Calculated properties

Q: What does PET-OMAD-S (machine-learned potential) give for magnesium hafnate (R3c) (remark: without LO-TO splitting)?
A: The ω$_{max}$(Γ) is 745 cm-1.

Q: What does PET-MAD-S 1.6 (machine-learned potential) give for PdPtH$_{6}$ (R$\bar{3}$) (remark: without LO-TO splitting)?
A: The ω$_{max}$(Γ) is 1911 cm-1.

Q: What does PBEsol give for Li$_{2}$Ca$_{2}$BrCl$_{5}$ (P1) (remark: without LO-TO splitting)?
A: The ω$_{max}$(Γ) is 290 cm-1.

Q: What does PET-OMat-S (machine-learned potential) give for Ca$_{3}$La$_{3}$AlGa$_{2}$Si$_{3}$ (C2) (remark: without LO-TO splitting)?
A: The ω$_{max}$(Γ) is 321 cm-1.

Task: estimate the PBEsol result for Ti$_{2}$Rh (I4/mmm) (-1% biaxial strain in the (100) plane) (remark: without LO-TO splitting).
Answer: ω$_{max}$(Γ) 351 cm-1

Task: estimate the r2SCAN result for B2 IrAl (Pm$\bar{3}$m) (+1.5% biaxial strain in the (110) plane) (remark: without LO-TO splitting).
Answer: ω$_{max}$(Γ) 301 cm-1

Q: What does PET-OMat-S (machine-learned potential) give for Ca2AuBi (Fm-3m) (remark: without LO-TO splitting)?
A: The ω$_{max}$(Γ) is 164 cm-1.

Q: What does PET-OMat-S (machine-learned potential) give for Mn$_{3}$Zn$_{2}$Al (Cmmm) (remark: without LO-TO splitting)?
A: The ω$_{max}$(Γ) is 304 cm-1.

Q: What does PBEsol give for YWO$_{4}$ (Cmmm) (remark: without LO-TO splitting)?
A: The ω$_{max}$(Γ) is 795 cm-1.

Task: estimate the PBEsol result for PbSi$_{3}$Ge$_{4}$ (R3m) (-0.75% biaxial strain in the (0001) plane) (remark: without LO-TO splitting).
Answer: ω$_{max}$(Γ) 381 cm-1

Q: What does PBEsol give for cadmium orthogermanate (C2/m) (remark: without LO-TO splitting)?
A: The ω$_{max}$(Γ) is 669 cm-1.

Q: What does SOGGA give for SnPtGe (F$\bar{4}$3m) (remark: without LO-TO splitting)?
A: The ω$_{max}$(Γ) is 164 cm-1.

Q: What does MEAM (force field) give for MoPt$_{2}$ (Immm) (+0.8% biaxial strain in the (100) plane) (remark: without LO-TO splitting)?
A: The ω$_{max}$(Γ) is 193 cm-1.

Task: estimate the PBEsol result for BaTiTa$_{2}$O$_{8}$ (P$\bar{3}$m1) (on the lattice of BaTiV2O8) (remark: without LO-TO splitting).
Answer: ω$_{max}$(Γ) 1059 cm-1

Q: What does r2SCAN give for Li$_{2}$HgGeS$_{2}$Se$_{2}$ (C2) (remark: without LO-TO splitting)?
A: The ω$_{max}$(Γ) is 386 cm-1.

Q: What does PET-OMAD-S (machine-learned potential) give for In$_{2}$BiAs (I$\bar{4}$2d) (remark: without LO-TO splitting)?
A: The ω$_{max}$(Γ) is 206 cm-1.

Q: What does WC give for L12 TiPd$_{3}$ (remark: without LO-TO splitting)?
A: The ω$_{max}$(Γ) is 229 cm-1.

Task: estimate the PET-OMat-S (machine-learned potential) result for Co$_{2}$NiIn$_{2}$ (R3m) (remark: without LO-TO splitting).
Answer: ω$_{max}$(Γ) 210 cm-1

Q: What does r2SCAN give for Pt$_{6}$CdAg$_{3}$ (Pm) (remark: without LO-TO splitting)?
A: The ω$_{max}$(Γ) is 207 cm-1.

Q: What does HSE06 give for Sc$_{6}$O (P$\bar{3}$1m) (-4.5% uniaxial strain along [0001], other dimensions held) (remark: without LO-TO splitting)?
A: The ω$_{max}$(Γ) is 371 cm-1.

Q: What does MACE-MPA-0 (machine-learned potential) give for Cd4Zn2SeS3Te2 (C2) (-1.5% biaxial strain in the (001) plane) (remark: without LO-TO splitting)?
A: The ω$_{max}$(Γ) is 263 cm-1.

Task: estimate the PBEsol result for NbTiMn$_{4}$ (F$\bar{4}$3m) (remark: without LO-TO splitting).
Answer: ω$_{max}$(Γ) 371 cm-1

Task: estimate the MACE-MPA-0 (machine-learned potential) result for scheelite-type bismuth orthoarsenate (remark: without LO-TO splitting).
Answer: ω$_{max}$(Γ) 752 cm-1

Task: estimate the r2SCAN result for IrPdCuGa (F$\bar{4}$3m) (at 5 GPa) (remark: without LO-TO splitting).
Answer: ω$_{max}$(Γ) 223 cm-1

Task: estimate the LDA result for NiBiIn$_{4}$ (P4/mmm) (remark: without LO-TO splitting).
Answer: ω$_{max}$(Γ) 189 cm-1

Q: What does PET-OMAD-S (machine-learned potential) give for carborundum (P3m1) (+1.5% biaxial strain in the (11-20) plane) (remark: without LO-TO splitting)?
A: The ω$_{max}$(Γ) is 879 cm-1.
As measured, unstrained SiC (3-layer polytype, F-43m) has a highest zone-centre phonon of 795 cm⁻¹ (Raman).

Task: estimate the r2SCAN result for Ba$_{4}$AsI$_{5}$ (C2/m) (remark: without LO-TO splitting).
Answer: ω$_{max}$(Γ) 130 cm-1

Task: estimate the Stillinger-Weber (force field) result for Cd$_{2}$Zn$_{3}$S$_{2}$Te$_{3}$ (R3m) (at 1.5 GPa) (remark: without LO-TO splitting).
Answer: ω$_{max}$(Γ) 424 cm-1

Q: What does PBEsol give for Pb2Sb2O7 (C2/m) (remark: without LO-TO splitting)?
A: The ω$_{max}$(Γ) is 769 cm-1.

Task: estimate the PBEsol result for Mg$_{2}$GeSe$_{4}$ (Fd$\bar{3}$m) (at 1.5 GPa) (remark: without LO-TO splitting).
Answer: ω$_{max}$(Γ) 318 cm-1

Q: What does r2SCAN give for Ga$_{3}$AlPAs$_{3}$ (R3m) (at 4 GPa) (remark: without LO-TO splitting)?
A: The ω$_{max}$(Γ) is 405 cm-1.

Task: estimate the SevenNet-0 (machine-learned potential) result for Nd6IrO12 (R-3) (remark: without LO-TO splitting).
Answer: ω$_{max}$(Γ) 610 cm-1